According to DFT (r2SCAN), a Pb_Ag center in delafossite silver indium oxide (1/7 substitution) has a calculated largest gap near EF of 1.367 eV and a calculated electronic gap between occupied and empty levels of 0.000 eV. Experiment gives undoped AgInO2 (R-3m) an optical gap of 1.9 eV (optical onset).
According to GFN1-xTB (tight binding), Si5C4Sn (P1) has a D(E) averaged from about 0.4 eV below to about 0.4 eV above EF of 0.062 states/eV per atom.
According to PBE+D3(BJ), a two-dimensional structure of 1T-tantalum disulfide (N = 2 layers) has a D(E) averaged from about 0.2 eV below to about 0.2 eV above EF of 0.492 states/eV per atom.
According to WC, the (11-20) surface of BaNa9 (P-6m2) (5.8 Å film) has an E_vac − EF of 1.79 eV.
According to HSE06@PBE, a S_Se^× center (site 7 of 7) in MoW3SSe7 (P3m1, no. 156) (36 atoms per supercell) has a calculated largest gap near EF of 1.201 eV and a calculated electronic gap between occupied and empty levels of 1.201 eV.
At the r²SCAN+D3(BJ) level, a Bi_Te center (site 3 of 3) in Ga4Te3Se (P-3m1, no. 164) (1/18 substitution) shows a substitutional energy of 1.53 eV.
At the rSCAN level, Mo2Ti3Hf3N4 (C2, no. 5) (remark: doubtful: it includes the strain energy of another functional's geometry) shows a formation energy referenced to the Imm2 phases of Ti3MoN2 and Hf3MoN2 of 7.613 meV atom⁻¹.
According to DFT (PBEsol), the (10-10) surface of wurtzite ZnTe (P63mc) (14.8 Å film) has a mean distance to the closest neighbouring atom of 2.595 Å, a film thickness (nucleus to nucleus) of 12.85 Å and a closest atom–atom distance of 2.520 Å.
At the DFT-LDA level, the (110) surface of rock-salt CsF (Fm-3m) (10.5 Å film) (remark: doubtful: it includes the strain energy of another functional's geometry) shows a γ_surf of 0.36 J/m2.
According to hybrid DFT (HSE06), AlGa4InP6 (P3m1, no. 156) has a calculated largest gap near EF of 1.850 eV and a calculated electronic gap between occupied and empty levels of 1.850 eV.
According to SCAN, Ta6C2N (P312, no. 149) has a D(E) averaged from about 0.4 eV below to about 0.4 eV above EF of 0.313 states/eV per atom.
According to DFT (PBE), SnBeAs2 (R3m, no. 160) has an elastic stiffness c44 of 33.12 GPa, a νH of 0.234, a longitudinal acoustic velocity (polycrystalline average) of 4.670 km s⁻¹, an isotropic aggregate VS of 2.753 km s⁻¹ and an elastic Debye temperature θD of 319.8 K.